Simulation summary

[DFT-r2SCAN] Hf2TlC MAX phase: electron-phonon interaction constant λel-ph = 0.17, partial λ of the lowest three phonon branches relative to λ_tot = 13 %, Tc = 0.00 K, Tc (anisotropic) = 0.00 K, electronic heat capacity coefficient renormalised by electron-phonon coupling = 2.4 mJ/(K² mol of formula units), DOS at EF summed over both spin channels = 0.22 per eV per atom
[DFT-r2SCAN] BaCuIn3 (space group I4mm, tetragonal): electron-phonon interaction constant λel-ph = 0.39, partial λ of the lowest three phonon branches relative to λ_tot = 31 %, Tc = 0.13 K, Tc (anisotropic) = 0.13 K, Tc^McMillan = 0.15 K, critical temperature Tc estimated with the Allen–Dynes equation = 0.15 K
[PBEsol with spin–orbit coupling] Li8Pb3 (space group R-3m, rhombohedral): electron-phonon interaction constant λel-ph = 0.34, partial λ of the lowest three phonon branches relative to λ_tot = 25 %, Tc = 0.00 K, Tc (anisotropic) = 0.00 K, electronic heat capacity coefficient renormalised by electron-phonon coupling = 7.3 mJ/(K² mol of formula units), DOS at EF summed over both spin channels = 0.21 per eV per atom
[DFT-r2SCAN] YV6Ge6 (space group P6/mmm, hexagonal): electron-phonon interaction constant λel-ph = 0.18, partial λ of the lowest three phonon branches relative to λ_tot = 17 %, Tc = 0.00 K, Tc (anisotropic) = 0.00 K, electronic heat capacity coefficient renormalised by electron-phonon coupling = 10 mJ/(K² mol of formula units), DOS at EF summed over both spin channels = 0.28 per eV per atom
[DFT-r2SCAN] Y2Sn5 (space group Pmmn, orthorhombic): electron-phonon interaction constant λel-ph = 0.43, partial λ of the lowest three phonon branches relative to λ_tot = 10 %, Tc = 0.38 K, Tc (anisotropic) = 0.42 K, Tc^McMillan = 0.44 K, critical temperature Tc estimated with the Allen–Dynes equation = 0.44 K
[PBEsol with spin–orbit coupling] HfTi2N (space group Cmmm): electron-phonon interaction constant λel-ph = 0.20, partial λ of the lowest three phonon branches relative to λ_tot = 36 %, Tc = 0.00 K, Tc (anisotropic) = 0.00 K, electronic heat capacity coefficient renormalised by electron-phonon coupling = 4.2 mJ/(K² mol of formula units), DOS at EF summed over both spin channels = 0.37 per eV per atom
[PBEsol with spin–orbit coupling] BaSn (space group Cmcm): electron-phonon interaction constant λel-ph = 0.19, partial λ of the lowest three phonon branches relative to λ_tot = 33 %, Tc = 0.00 K, Tc (anisotropic) = 0.00 K, electronic heat capacity coefficient renormalised by electron-phonon coupling = 1.9 mJ/(K² mol of formula units), DOS at EF summed over both spin channels = 0.34 per eV per atom
[DFT-r2SCAN] La2IrAu3Ge4 (space group P4mm): electron-phonon interaction constant λel-ph = 0.47, partial λ of the lowest three phonon branches relative to λ_tot = 22 %, Tc = 0.51 K, Tc (anisotropic) = 0.52 K, Tc^McMillan = 0.61 K, critical temperature Tc estimated with the Allen–Dynes equation = 0.62 K
[PBEsol with spin–orbit coupling] TaW3 (space group P4/mmm, tetragonal): electron-phonon interaction constant λel-ph = 0.18, partial λ of the lowest three phonon branches relative to λ_tot = 27 %, Tc = 0.00 K, Tc (anisotropic) = 0.00 K, electronic heat capacity coefficient renormalised by electron-phonon coupling = 4.3 mJ/(K² mol of formula units), DOS at EF summed over both spin channels = 0.39 per eV per atom
[DFT-r2SCAN] LaPd2Al3 (space group P6/mmm): electron-phonon interaction constant λel-ph = 0.43, partial λ of the lowest three phonon branches relative to λ_tot = 28 %, Tc = 0.53 K, Tc (anisotropic) = 0.80 K, Tc^McMillan = 0.60 K, critical temperature Tc estimated with the Allen–Dynes equation = 0.61 K [measured: superconducting temperature = 0.8 K]
[DFT-r2SCAN] TiNb5Ir2 (space group P-4m2, tetragonal): electron-phonon interaction constant λel-ph = 0.36, partial λ of the lowest three phonon branches relative to λ_tot = 11 %, Tc = 0.16 K, Tc (anisotropic) = 0.17 K, Tc^McMillan = 0.18 K, critical temperature Tc estimated with the Allen–Dynes equation = 0.18 K
[DFT-r2SCAN] Zr6RuTe2 (space group P-62m, hexagonal): electron-phonon interaction constant λel-ph = 0.61, partial λ of the lowest three phonon branches relative to λ_tot = 40 %, Tc = 2.0 K, Tc (anisotropic) = 2.4 K, Tc^McMillan = 2.3 K, critical temperature Tc estimated with the Allen–Dynes equation = 2.4 K